* orthorhombic Co₂Ge₃Sn [Aem2, no. 39]: r²SCAN volume per atom 15 Å³ per atom
* rhombohedral Ti₂Ni₂Zn₃ [R3̄m, no. 166], platinum on the nickel site (Pt_Ni), 1-in-8 replacement: r2SCAN+rVV10 near-Fermi-level density of states (DOS, window half-width ≈ 0.4 eV) 0.449 states/eV per atom
* tetragonal ZrNiGe [P4/nmm, no. 129]: PBEsol+DMFT highest long-lived on-site d-electron moment in the paramagnetic (PM) phase 0.116 Bohr magnetons, maximum instantaneous local moment of a d shell 1.004 Bohr magnetons, quasiparticle mass enhancement 1.302
* Mo2GaB [P63/mmc], (11-20) surface, 4.6 Å film: r²SCAN WF 4.0 eV
* orthorhombic SrCaMg₄Ag₂ [Pmm2, no. 25]: r²SCAN average distance from Mg to its 6 nearest neighbors 2.941 angstrom
* tetragonal ZrIrPt₂ [P4/mmm, no. 123], niobium on the zirconium site (Nb_Zr), 1-in-8 replacement: r2SCAN+SOC near-Fermi-level density of states (DOS, window half-width ≈ 0.4 eV) 0.496 states/eV per atom
* monoclinic Ga₂Al₃As₅ [C2, no. 5], neutral arsenic antisite on the aluminum site (As_Al) (site 2 of 2), 40 atoms/cell: HSE06 (remark: doubtful) calculated largest gap near E_F 0.909 eV
* orthorhombic GaB₄P₅ [Imm2, no. 44], neutral phosphorus vacancy (V_P) (next to 2 B and 2 Ga), 30 atoms/cell: DSH calculated largest gap near E_F 0.664 eV, calculated E_LUMO − E_HOMO 0.000 eV, net spin magnetisation per cell 1 Bohr magnetons, largest atomic spin magnetic moment 0.174 Bohr magnetons
* CoSi [R-3m]: r²SCAN C13 150.9 GPa, C33 357.7 GPa, C44 79.96 GPa, largest atomic spin magnetic moment 0.918 Bohr magnetons, polycrystalline Poisson's ratio ν (Hill average) 0.325, speed of sound (longitudinal, polycrystalline) 6.983 km/s
* orthorhombic HgZn₂SSe₂ [Imm2, no. 44], (010) surface plane, 8.1 Å thick film: r²SCAN EA 4.2 eV
* orthorhombic In₄GaP₄Sb [Imm2, no. 44], (010) surface plane, 6.3 Å thick film: HSE06 E_vac − E_VBM 4.8 eV
* orthorhombic Ni₅Ge [Cmme, no. 67], (110) surface plane, 6.0 Å thick film: HSEsol near-Fermi-level density of states (DOS, window half-width ≈ 0.2 eV) 0.271 states/eV per atom, spin polarization near the Fermi level -13.13 %, largest atomic spin magnetic moment 0.973 Bohr magnetons
* Ca2MgPt4Ge3 [C222]: PBEsol near-Fermi-level density of states (DOS, window half-width ≈ 0.4 eV) 0.503 states/eV per atom
* Ra2MnF6 [P-3m1], neutral Ra vacancy, 27-atom cell: PBEsol+SOC (remark: doubtful: the cell's symmetry or starting geometry may have kept it from a lower structure) largest atomic spin magnetic moment 3.940 Bohr magnetons
* tetragonal CoSn₂ (cobalt distannide) [I4/mcm, no. 140], bismuth on the cobalt site (Bi_Co), 1-in-8 replacement: HSE06 near-Fermi-level density of states (DOS, window half-width ≈ 0.4 eV) 0.427 states/eV per atom
* La₅CS₄, slab model of the (110) surface, around 13 Å thick, {210} surface in the parent cubic setting, substitutional Gd on the outermost La sites: PBEsol WF 2.7 eV
* trigonal Cd₅Zn₃S₇Se [P3m1, no. 156], iodine on the sulfur site (I_S) (site 5 of 7), 1-in-21 replacement: MACE-MPA-0 (machine-learned potential) energy of substitution 0.6 eV
* orthorhombic TiPt [Pnma, no. 62], (010) surface plane, 8.9 Å thick film: r²SCAN near-Fermi-level density of states (DOS, window half-width ≈ 0.2 eV) 1.145 states/eV per atom
* rhombohedral HfZn₃Al₃ [R3̄m, no. 166]: HSE06 E_form -0.2 eV/atom
* Al5P3Sb2 [Imm2]: ωB97X calculated E_g 5.4 eV
* tetragonal Co₄Ru₃Ni [P4̄m2, no. 115]: HSE06 magnetic moment per atom 1.5 μ_B/atom
* Sc₃RuPt₂, slab model of the (101̄0) surface, around 12 Å thick, {211} surface in the parent cubic setting, substitutional Pd on the outermost Pt sites: PBEsol near-Fermi-level density of states (DOS, window half-width ≈ 0.2 eV) 0.525 states/eV per atom
* VZn3Ga3 [R-3m]: HSE06 E_form -0.1 eV/atom
* MoNb2W5 [Cmcm]: PET-OMat-S (machine-learned potential) VRH shear modulus G 101.5 GPa, modulus of elasticity (Hill average) 269.2 GPa, maximum phonon frequency at Γ (simulation cell) 269.0 1/cm, polycrystalline Poisson's ratio ν (Hill average) 0.326, speed of sound (longitudinal, polycrystalline) 5.114 km/s, transverse acoustic velocity v_T in polycrystalline form 2.598 km/s
* Ti5V3Cr16 [P-43m]: PBEsol calculated E_g 0.0 eV
* rhombohedral Ti₂SbTe₂ [R3̄m, no. 166], 2D sheet, 1-layer-thick film: r2SCAN+D3(BJ) nearest-neighbor distance averaged over all atoms 2.766 angstrom, thickness between the outermost atoms 6.637 angstrom, a 3.836 angstrom
* alpha-silver aluminate, nickel on the aluminum site (Ni_Al), with 14.3% nickel: DSH calculated largest gap near E_F 2.194 eV, calculated E_LUMO − E_HOMO 0.000 eV, net spin magnetisation per cell 1 Bohr magnetons, largest atomic spin magnetic moment 1.652 Bohr magnetons; vs experimental value: undoped AgAlO2 (3-layer polytype, R-3m): band gap = 3.2 eV (powder, diffuse reflectance)
* cubic AuInSb [F4̄3m, no. 216], neutral antimony vacancy (V_Sb), 48-atom cell, chemical potentials of the pure elements: OFR2 (remark: doubtful: it includes the strain energy of another functional's geometry) formation enthalpy -0.3 eV
* orthorhombic TaFeIr₆ [Pmma, no. 51]: PET-OMat-S (machine-learned potential) (remark: not the ground state) VRH shear modulus G 165.7 GPa, modulus of elasticity (Hill average) 416.8 GPa, maximum phonon frequency at Γ (simulation cell) 210.4 1/cm, polycrystalline Poisson's ratio ν (Hill average) 0.258, speed of sound (longitudinal, polycrystalline) 5.072 km/s, transverse acoustic velocity v_T in polycrystalline form 2.897 km/s
* rhombohedral Ni₃Zn₃Ga [R3̄m, no. 166], mercury on the gallium site (Hg_Ga), 1-in-4 replacement: r²SCAN energy of substitution 1.1 eV
* MnFe2Ni4Ga [Amm2]: PBEsol calculated E_g 0.0 eV
* tetragonal ZrVGe [I4/mmm, no. 139], (001) surface plane, 21.6 Å thick film: HSE06 (remark: doubtful: it includes the strain energy of another functional's geometry) surface energy σ 1.8 J/m2